Computed values

Q: What does DFT (r2SCAN) give for Sr2CuTeO6 (I4/m)?
A: The net magnetic moment μ is 0.1 μB/atom.

Q: What does DFT (PBEsol) give for CsRb2Ag3BiSb (R3m, No. 160)?
A: The C33 is 33.16 GPa, the C44 is 11.80 GPa, the VRH Poisson's ratio is 0.282, the longitudinal sound velocity v_l (polycrystalline) is 2.324 km/s, the transverse elastic wave velocity in the polycrystal is 1.280 km/s and the elastic Debye temperature θ_D is 131.3 K.

Task: estimate the PET-OMAD-S (machine-learned potential) result for GeSnSTe (P2_1/m, No. 11).
Answer: lowest Γ-point phonon frequency excluding acoustic modes (imaginary reported as negative) -47.43 1/cm

Q: What does DFT (r2SCAN) give for Co7Ni2Cu (P3m1, No. 156)?
A: The mean density of states in a window of roughly ±0.2 eV centred on E_F is 0.662 states/eV per atom, the spin polarization near E_F is -61.16 % and the largest local spin magnetic moment μ_spin is 1.859 μB.

Q: What does r²SCAN50 give for Hg2SeTe (P3m1, No. 156) (in the Cd2SeTe lattice)?
A: The computed E_g is 1.6 eV.

Q: What does AM05 give for BeCu3Te4 (P-43m, No. 215)?
A: The atomic volume is 24 Å3/atom.

Q: What does DFT (r2SCAN) give for BaPb3 (R-3m) (-0.8% biaxial strain in the (0001) plane)?
A: The atomic volume is 34 Å3/atom.

Q: What does DD-RSH-CAM give for C14H14N4O6 (P-1, No. 2) (0.5 GPa)?
A: The computed E_g is 5.8 eV.

Task: estimate the hybrid DFT (HSE06) result for RbMg4Sb3 (P4/mmm) (-0.5% uniaxial strain along [001]).
Answer: computed E_g 1.3 eV

Task: estimate the DFT (r2SCAN) result for Zr3Pt2NiGe3 (P3m1, No. 156).
Answer: ΔE_f -1.0 eV per atom

Task: estimate the AM05 result for Fe2P (I4/mcm).
Answer: net magnetic moment μ 0.9 μB/atom
When Fe2P (hexagonal, P-62m) is measured, the saturation moment per atom is 0.98 μB.

Q: What does AK13 give for MgCd2Hg2Te5 (Imm2, No. 44)?
A: The directionally averaged hole effective mass (harmonic mean) is 0.309 mₑ.

Q: What does DFT (PBEsol) give for baddeleyite-type HfO2 ([010], [001] shear strain component = +3%)?
A: The conduction-band effective mass is 1.27 mₑ.

Q: What does HSE06+D3 give for WMo2Se4Te2 (P3m1, No. 156) (uniaxial strain ∥ [11-20]: +2.4%)?
A: The avg. transverse strain ε_T is -0.395 %.

Q: What does MACE-MPA-0 (machine-learned potential) give for Ti3NiS6 (R-3, No. 148)?
A: The ΔE_f is -1.2 eV per atom.

Q: What does HSE06+D3 give for Se (R-3) (at 1.5 GPa)?
A: The atomic volume is 26 Å3/atom.
When Se (R-3) at ambient pressure is measured, the volume is 27.51 Å³/atom (diffraction).